{"formula": "W3TeO12", "sg": "P1", "case": "(100) surface plane, terminated by 2 O, with O and WTe beneath, from the bulk band edges", "xc": "DFT-HSE06", "IP [eV]": 10.44}
{"formula": "Sr2V2O7 (distrontium divanadate)", "sg": "C2/m", "case": "(010) surface plane, Sr-terminated, with 2 O beneath, from the bulk band edges", "xc": "DFT-HSE06", "IP [eV]": 6.21}
{"formula": "Y3SbO7", "sg": "Cmcm", "case": "(110) surface plane, terminated by a half layer of O, with 2 O and Y beneath, from the bulk band edges", "xc": "DFT-r2SCAN", "IP [eV]": 6.23}
{"formula": "Li4NpO5", "sg": "I4/m", "case": "(101) surface, ending in Li over O, from the bulk band edges", "xc": "DFT-HSE06", "IP [eV]": 6.18}
{"formula": "15R-zinc(II) sulfide", "case": "(10-14) surface plane, Zn-terminated, with Zn and S beneath, from the bulk band edges", "xc": "DFT-HSE06", "IP [eV]": 6.22, "expt.": "ZnS (phase not stated): ionisation energy = 7.6 eV"}
{"formula": "CaSnO3 (calcium tin oxide)", "sg": "Imma", "case": "(110) surface plane, terminated by a half layer of CaO, with O beneath, from the bulk band edges", "xc": "DFT-HSE06", "IP [eV]": 7.48, "expt.": "CaSnO3 (Pnma): ionisation energy = 8.305 eV (film, 12 nm, in situ UPS)"}
{"formula": "Ca2Nb2O7 (calcium pyroniobate)", "sg": "P2_1", "case": "(001) surface plane, CaO-terminated, with O beneath, from the bulk band edges", "xc": "DFT-r2SCAN", "IP [eV]": 6.55}
{"formula": "NbMn2P12", "sg": "C2/c", "case": "(001) surface plane, P-terminated, with Mn beneath, from the bulk band edges", "xc": "DFT-r2SCAN", "IP [eV]": 4.98}
{"formula": "As2Se2S", "sg": "C2/m", "case": "(201) surface, ending in Se over S, from the bulk band edges", "xc": "r²SCAN+rVV10", "IP [eV]": 5.37}
{"formula": "hexagonal YGaO3", "sg": "P6_3cm", "case": "(21-30) surface plane, terminated by Ga0.5O (out of YGaO3), with a half layer of O, YGa0.5O (out of YGaO), a half layer of O and YGaO3 beneath, from the bulk band edges", "xc": "DFT-r2SCAN", "IP [eV]": 6.22}
{"formula": "MgSiP2", "sg": "Pna21", "case": "(110) surface, ending in MgP over Mg, from the bulk band edges", "xc": "DFT-HSE06", "IP [eV]": 5.73}
{"formula": "EuCuTeF", "sg": "P4/nmm", "case": "(101) surface plane, Te-terminated, with CuF beneath, from the bulk band edges", "xc": "DFT-HSE06", "IP [eV]": 4.85}